Within DFT (PBEsol), Sn4Si2TeSe (space group P-6m2) is found to have an average volume per atom of 24 Å³ per atom.

In5P2BiSb2 (space group R3m) was studied in DFT (r2SCAN), where its average volume per atom equals 32 Å³ per atom.

Within AM05, Co2Pt7 (space group P-31m) is found to have an average volume per atom of 14 Å³ per atom.

CuGa2PS2 (space group I-4m2) (+3% uniaxial strain along [001]) was studied in TM, where its average volume per atom equals 19 Å³ per atom.

CoPdNi3 (space group Imm2) (-1.2% uniaxial strain along [001]) was studied in MACE-MPA-0 (machine-learned potential), where its average volume per atom equals 12 Å³ per atom.

Ga2Al4P3As3 (space group P3m1) was studied in r²SCANh, where its average volume per atom equals 21 Å³ per atom.

Pd6Te (space group R-3m) was studied in GFN1-xTB (tight binding), where its average volume per atom equals 16 Å³ per atom.

Within PET-OMat-S (machine-learned potential), V2ReAl (space group P42/mmc) is found to have an average volume per atom of 14 Å³ per atom.

MnPd2Pt9 (space group P4/mmm) was studied in MACE-MPA-0 (machine-learned potential), where its average volume per atom equals 15 Å³ per atom.

Ag4Co (space group Ibam) (+0.75% uniaxial strain along [100]) was studied in DFT (PBEsol), where its average volume per atom equals 16 Å³ per atom.

Within DFT (PBEsol), Hg3MgS4 (space group Amm2) is found to have an average volume per atom of 25 Å³ per atom.

Within hybrid DFT (HSE06), Mg3Be3Se5Te (space group P3m1) is found to have an average volume per atom of 22 Å³ per atom.

Within DFT (r2SCAN), CrCu2ZnN (space group P4/mmm) (remark: doubtful) is found to have an average volume per atom of 12 Å³ per atom.

Within MACE-MPA-0 (machine-learned potential), V4Mn3 (space group R-3m) is found to have an average volume per atom of 12 Å³ per atom.

Within mBEEF, ScAg2Zn (space group Fm-3m) is found to have an average volume per atom of 18 Å³ per atom.

As measured, Si3N4 (P31c) has a volume of 10.49 Å³/atom (diffraction). alpha-Si3N4 (space group P31c) was studied in hybrid DFT (HSE06), where its average volume per atom equals 10 Å³ per atom.

Within DFT (r2SCAN), Mn2HfMoO8 (space group Cmmm) (remark: doubtful) is found to have an average volume per atom of 11 Å³ per atom.

Experimentally, SrAg5 (P6/mmm) has a volume of 21.29 Å³/atom (diffraction). Within PET-OMat-S (machine-learned potential), SrAg5 (space group F-43m) is found to have an average volume per atom of 21 Å³ per atom.

Be4ZnTe5 (space group I-4m2) was studied in GFN1-xTB (tight binding), where its average volume per atom equals 23 Å³ per atom.

Sn3Si3C4Ge2 (space group Cm) (+0.8% biaxial strain in the (001) plane) was studied in DFT (r2SCAN), where its average volume per atom equals 17 Å³ per atom.

Within r²SCAN+rVV10, ScGe2SbTe5 (space group P3m1) (+2% biaxial strain in the (0001) plane) is found to have an average volume per atom of 30 Å³ per atom.

As measured, C26H8F4N4S2 (P21/c) has a volume of 12.05 Å³/atom (298 K, diffraction). Within r²SCAN+D3(BJ), C26H8F4N4S2 (space group P21/c) is found to have an average volume per atom of 11 Å³ per atom.

In experiments on Ba2ZnO3 (C2/c), the volume is 17.36 Å³/atom (diffraction). Within vdW-DF-C09, Ba2ZnO3 (space group P-3m1) is found to have an average volume per atom of 17 Å³ per atom.

Ca7Bi3O2 (space group I4/mmm) (+0.8% biaxial strain in the (001) plane) was studied in PET-OMat-S (machine-learned potential), where its average volume per atom equals 26 Å³ per atom.